DFT results

H<sub>4</sub>O<sub>3</sub>Sr (Pmc2<sub>1</sub>), (100) biaxial strain, ε = -0.8% | PBE+D3(BJ) | volume 9 Å³ per atom
manganese zinc sulfide MnZnS<sub>2</sub> (Cm), (001) biaxial strain, ε = +0.5% | r²SCAN+rVV10 | net moment 0.0 μB per atom
AgGaSeTe (Cm), uniaxial strain ∥ [001]: -0.8% | DFT (LDA) | volume 22 Å³ per atom
MgZnF4 (P-421m), +1% biaxial strain in the (001) plane | DFT (LDA) | theoretical smallest direct gap 4.693 eV
ordered Al<sub>0.75</sub>In<sub>0.25</sub>N (P-43m) | PET-MAD-S 1.6 (machine-learned potential) (remark: without LO-TO splitting) | top optical phonon 705 cm⁻¹
YScInN3 (P-3m1), P-3m1 order with 33% unlike pairs | PET-OMat-S (machine-learned potential) | shear modulus (Hill average) 93.11 GPa | Young's modulus (Hill average) 234.6 GPa | highest zone-centre vibration of the computed cell 575.5 cm⁻¹ | energy relative to the P3m1 order -0.153 meV/atom
Hg<sub>6</sub>S<sub>2</sub>SeTe<sub>3</sub> (P31m) | PET-OMat-S (machine-learned potential) | volume 33 Å³ per atom
O<sub>6</sub>Sb<sub>2</sub>W (Aea2), -3% biaxial strain parallel to (001), zero out-of-plane strain | DFT (PBEsol) | theoretical band gap 0.9 eV [experiment: O6Sb2W (P-1): band gap 2.38 eV (nanostructure, UV-vis absorption edge of a suspension)]
ordered Ta<sub>0.5</sub>Nb<sub>0.5</sub> (P4/nmm), P4/nmm configuration, 25% heteroatomic pairs | RPBE | theoretical band gap 0.0 eV
ordered BiSbSe<sub>0.5</sub>Te<sub>2.5</sub>, two-dimensional structure, uniaxial ε = +0.75% along the shortest lattice translation | HSE06+D3(BJ) | electron affinity 4.4 eV
GeSi2N4 (Imma), +1.6% biaxial strain in the (001) plane, other dimensions held | HSE06@PBE | theoretical band gap 2.9 eV
ordered In<sub>0.25</sub>Ga<sub>0.75</sub>N (Amm2), (010) biaxial strain, ε = -0.5% | DFT (PBE) | volume 13 Å³ per atom